Simulation summary

DFT-PBEsol gives BaAu2Sn2 intermetallic in P2_1/m (remark: without LO-TO splitting) a highest Γ-point phonon frequency of 155 cm⁻¹. DFT-HSE06 predicts that Sc2PdAu intermetallic in P4/mmm (remark: without LO-TO splitting) has a highest Γ-point phonon frequency of 263 cm⁻¹. PET-OMAD-S (machine-learned potential) gives CuHg2AlS4 in I-4 (remark: without LO-TO splitting) a highest Γ-point phonon frequency of 423 cm⁻¹. DFT-r2SCAN predicts that barium tin manganese oxide (Ba2SnMnO6) in Fm-3m (remark: not the ground state; without LO-TO splitting) has a highest Γ-point phonon frequency of 726 cm⁻¹. DFT-PBEsol predicts that InGa3P2Sb2 in P-4m2 (remark: without LO-TO splitting) has a highest Γ-point phonon frequency of 319 cm⁻¹. MACE-MPA-0 (machine-learned potential) gives ZrGa2-type TiAl2 (+6.75% shear, axes [100] and [001]) (remark: without LO-TO splitting) a highest Γ-point phonon frequency of 372 cm⁻¹. DFT-HSE06 gives Ba2SrPbPt2O6 in Cm (+1.6% biaxial strain in the (010) plane) (remark: without LO-TO splitting) a highest Γ-point phonon frequency of 619 cm⁻¹. AM05 gives rubidium zinc hydride (Rb2ZnH4) in I4/mmm (remark: without LO-TO splitting) a highest Γ-point phonon frequency of 1052 cm⁻¹. DFT-r2SCAN predicts that mercury oxide (HgO) in R3m (at the lattice parameters of CdO) (remark: without LO-TO splitting) has a highest Γ-point phonon frequency of 396 cm⁻¹. PET-OMat-S (machine-learned potential) gives CoAg5 intermetallic in Cmmm (at the lattice parameters of PtAg5) (remark: without LO-TO splitting) a highest Γ-point phonon frequency of 160 cm⁻¹. DFT-PBEsol predicts that Hf2NbIn intermetallic in P4/mmm (remark: without LO-TO splitting) has a highest Γ-point phonon frequency of 181 cm⁻¹. DFT-PBEsol predicts that R-Nb2O5 in C2/m (+1.8% shear, axes [010] and [001]) (remark: without LO-TO splitting) has a highest Γ-point phonon frequency of 813 cm⁻¹. When unstrained Nb2O5 (N, C2/m) is measured, the highest zone-centre phonon is 995 cm⁻¹ (298 K). MACE-MPA-0 (machine-learned potential) gives molybdenum silicide (MoSi) in P2_13 (remark: without LO-TO splitting) a highest Γ-point phonon frequency of 395 cm⁻¹. SevenNet-l3i5 (machine-learned potential) predicts that ZrRuAuZn intermetallic in Pmmm (remark: without LO-TO splitting) has a highest Γ-point phonon frequency of 187 cm⁻¹. r2SCAN+D3(BJ) gives BrCl in Cmcm ((100) biaxial strain, ε = +1%) (remark: doubtful: it relaxed to a cell whose proportions differ from the given one's by over 8%; without LO-TO splitting) a highest Γ-point phonon frequency of 278 cm⁻¹. DFT (LDA) gives CaLaAsTe in R3m (remark: without LO-TO splitting) a highest Γ-point phonon frequency of 209 cm⁻¹. DFT-r2SCAN gives In2Si2S3O3 in P1 (-2% uniaxial strain parallel to [001]) (remark: without LO-TO splitting) a highest Γ-point phonon frequency of 881 cm⁻¹. DFT-r2SCAN gives HfTiSi2O8 in I-4m2 (remark: without LO-TO splitting) a highest Γ-point phonon frequency of 1070 cm⁻¹. PET-MAD-S 1.6 (machine-learned potential) gives Ca4Cu3AuGa2 in Cm (+2% biaxial strain in the (001) plane) (remark: without LO-TO splitting) a highest Γ-point phonon frequency of 210 cm⁻¹. DFT-PBEsol gives SnGeSi6 in Pm (+2.25% shear strain between [100] and [001]) (remark: without LO-TO splitting) a highest Γ-point phonon frequency of 491 cm⁻¹. HISS+SOC gives RbCuC2 in P4/mmm (remark: without LO-TO splitting) a highest Γ-point phonon frequency of 2093 cm⁻¹. As measured, RbCuC2 (P42/mmc) has a highest zone-centre phonon of 1949 cm⁻¹ (powder, FT-Raman). DFT-r2SCAN gives OsCuAl intermetallic in P4/nmm (remark: without LO-TO splitting) a highest Γ-point phonon frequency of 328 cm⁻¹. DFT-r2SCAN gives LaCuS2 in P3m1 (at 1 GPa) (remark: without LO-TO splitting) a highest Γ-point phonon frequency of 328 cm⁻¹. EAM (force field) predicts that Pd2Au intermetallic in I4/mmm (remark: without LO-TO splitting) has a highest Γ-point phonon frequency of 169 cm⁻¹. DFT-PBEsol predicts that gallium antimonide (GaSb) in R-3m (remark: without LO-TO splitting) has a highest Γ-point phonon frequency of 241 cm⁻¹. When GaSb (zinc blende, F-43m) is measured, the highest zone-centre phonon is 225.6 cm⁻¹ (Raman scattering). DFT-HSE06 predicts that Sr2Ca2Sb2S in I4/mmm (remark: without LO-TO splitting) has a highest Γ-point phonon frequency of 407 cm⁻¹. PET-OMAD-S (machine-learned potential) predicts that strontium silver oxide (SrAgO2) in P4/mmm (remark: without LO-TO splitting) has a highest Γ-point phonon frequency of 563 cm⁻¹. PBEsol+D3(BJ) predicts that silver indium iodide (AgInI4) in I-4 (at a pressure of 3 GPa) (remark: without LO-TO splitting) has a highest Γ-point phonon frequency of 195 cm⁻¹. DFT-PBEsol predicts that wurtsalt ZnZrN2 (remark: without LO-TO splitting) has a highest Γ-point phonon frequency of 680 cm⁻¹. rVV10 predicts that N2SeS2O2 in C2/c (remark: without LO-TO splitting) has a highest Γ-point phonon frequency of 1119 cm⁻¹. DFT-PBEsol predicts that LuGaO3 in R-3c (remark: without LO-TO splitting) has a highest Γ-point phonon frequency of 706 cm⁻¹. DFT-r2SCAN predicts that In3Al3NP5 in P3m1 (+1.5% axial strain along [1-100] at fixed cross-section) (remark: without LO-TO splitting) has a highest Γ-point phonon frequency of 518 cm⁻¹.